Calculated properties

When InGaO₃ in R3̄ is calculated with PW91, the directionally averaged hole effective mass (harmonic mean) is 1.806 m_e. We ran PBEsol on gamma-Si3N4 in Fd-3m (-1.5% biaxial strain in the (001) plane) (remark: doubtful) and found that its directionally averaged hole effective mass (harmonic mean) is 0.808 m_e. When Zn3Ga2O6 in R3m is calculated with PBE, the directionally averaged hole effective mass (harmonic mean) is 0.910 m_e. We ran LDA on AlGa₄BN₆ in P3m1 and found that its directionally averaged hole effective mass (harmonic mean) is 0.562 m_e. When ordered HfS₁.₅Se₀.₅ in P3m1 (at a pressure of 4 GPa) is calculated with optB88-vdW (remark: doubtful: the gap is so narrow that the bands may be inverted), the directionally averaged hole effective mass (harmonic mean) is 0.385 m_e. We ran PBE on tetragonal SrHfO₃ ((001) in-plane biaxial strain of -2.4%) (remark: doubtful) and found that its directionally averaged hole effective mass (harmonic mean) is 0.743 m_e and its energy difference ΔE with respect to the unstrained lattice is 15.94 meV/atom. When ScNbCl₈ in P2 is calculated with PBE (remark: doubtful), the directionally averaged hole effective mass (harmonic mean) is 2.231 m_e. When Sr₂TiSnO₆ in P4/mmm is calculated with LAK (remark: doubtful), the directionally averaged hole effective mass (harmonic mean) is 1.100 m_e. When HfSi₃O₈ in P3 (at the lattice parameters of GeSi₃O₈) is calculated with RPBE, the directionally averaged hole effective mass (harmonic mean) is 2.232 m_e. When Li₇TaO₆ in R3 is calculated with PBE, the directionally averaged hole effective mass (harmonic mean) is 1.175 m_e. We ran PW91 on ordered TiPtGe₀.₅Si₀.₅ in R3m ((112̄0) in-plane biaxial strain of -1%) and found that its directionally averaged hole effective mass (harmonic mean) is 0.753 m_e. When ordered Hf₀.₅Zr₀.₅GeO₄ in Pmm2 is calculated with LDA, the directionally averaged hole effective mass (harmonic mean) is 1.558 m_e. We ran PBE+D3(BJ) on ordered W₀.₅Mo₀.₅Se₁.₅Te₀.₅ in P3m1 ((0001) in-plane biaxial strain of -1.2%) and found that its directionally averaged hole effective mass (harmonic mean) is 1.321 m_e, its energy difference ΔE with respect to the unstrained lattice is 4.173 meV/atom and its mean in-plane normal stress in the tension-positive convention is -2.628 GPa. When ScGaGeSiO₇ in P1 ((001) in-plane biaxial strain of -2%) is calculated with r2SCAN, the directionally averaged hole effective mass (harmonic mean) is 1.749 m_e, the energy difference ΔE with respect to the unstrained lattice is 7.102 meV/atom and the mean in-plane normal stress in the tension-positive convention is -5.186 GPa. We ran r2SCAN+D4 on Cu2O in Pn-3m and found that its directionally averaged hole effective mass (harmonic mean) is 0.493 m_e. In experiments on it, the hole mass is 0.58 m_e (cuprite). We ran PBEsol on pyrochlore Lu2Ti2O7 in Fd-3m (at 8 GPa) (remark: doubtful) and found that its directionally averaged hole effective mass (harmonic mean) is 1.145 m_e.